CoNi3Si4 (space group R3) / r2SCAN / volume 10.9 Å3/atom
Ti3V2N5 (space group R-3m) / PET-MAD-S 1.6 (machine-learned potential) / volume 9.2 Å3/atom
HfTiSi4 (space group F222) / RPBE / volume 15.5 Å3/atom
hexagonal lanthanum oxysulphide (space group P-3m1) / RPBE / volume 20.6 Å3/atom [experiment: volume = 19.70 Å³/atom (diffraction)]
Sc2InN3 (space group Immm), at 4 GPa / PET-MAD-S 1.6 (machine-learned potential) / volume 11.5 Å3/atom
NiAl7 (space group C2/m), -1.5% biaxial strain in the (001) plane / r2SCAN / volume 14.6 Å3/atom
NiAs-type VS (space group P63/mmc) / r2SCAN / volume 13.3 Å3/atom [experiment: volume = 14.21 Å³/atom (diffraction)]
HfTi3N4 (space group Pm-3m) / MACE-MPA-0 (machine-learned potential) / volume 10.2 Å3/atom